| Compound | Symmetry | Case | Theory | Result | measured |
|---|---|---|---|---|---|
| Ho3NiAl3Si2 | P-62m | - | PBE | volume 19 Å³ per atom | - |
| Li3B5O9 | C2 | - | r2SCAN | formation energy -2.5 eV per atom | - |
| double perovskite Sr2CdTeO6 | - | - | HSE06 | theoretical band gap 3.5 eV | band gap 3.8 eV (powder, diffuse reflectance) |
| LiV2F5 | Imm2 | - | r²SCAN+U | magnetic moment 0.0 μB per atom | - |
| RaAl2Te4 | Cccm | - | r²SCAN+rVV10 | volume 37 Å³ per atom | - |
| NaTiO(AsO4) | Cmme | - | r2SCAN | volume 14 Å³ per atom | - |
| T2-MgAl2C2 | P-3m1 | - | diffusion Monte Carlo on cohesion (with LDA's fixed nodes, against r²SCAN) | correction by diffusion Monte Carlo to the cohesive energy -0.06 eV per atom | - |
| Mn2AlNbO6 | R3 | - | r²SCAN+U | density 4.97 g/cm³ | - |
| Li3TlCl6 | R3 | - | r²SCANh | volume 21 Å³ per atom | - |
| LiScTiO4 | Cm | - | r²SCANh | magnetic moment 0.0 μB per atom | - |
| Rb2TiVF6 | C2/m | - | HSE06 | largest atomic moment 2.20 μB; magnetisation 0.07 T | - |
| cristobalite-type boron orthophosphate | I-4 | gap: HSE06 | the Bethe-Salpeter equation (on r²SCAN's bands) | binding energy of the lowest singlet exciton by the Bethe-Salpeter equation 1.386 eV; height of the first bright exciton above the lowest singlet 675 meV; height of the lowest singlet exciton above the lowest triplet 457.4 meV | - |
| Co3BeGa2 | P4/mmm | - | r2SCAN | density 8.54 g/cm³; cohesive energy 4.11 eV/atom; states at Fermi level 0.29 per eV per atom | - |
| YWO4Cl | C2/m | - | r2SCAN | density 5.07 g/cm³; energy above competing phases -19 meV/atom; cohesive energy 6.37 eV/atom | - |
| FeOF | Pca21 | double counting: following, kelvin: 600 | PBEsol+DMFT at 600 K, paramagnetic | paramagnet's gap by DMFT 4.5 eV; paramagnet's largest lasting local moment along one axis by DMFT 4.7 μB; largest instantaneous local moment along one axis by DMFT 4.76 μB | - |
| double perovskite Ca2FeOsO6 | P21/c | transition: Curie | PBE force theorem | Curie-Weiss temperature by the force theorem -766 K; magnon bandwidth by the force theorem 283 meV; spin-wave stiffness by the force theorem 585 meV Å² | - |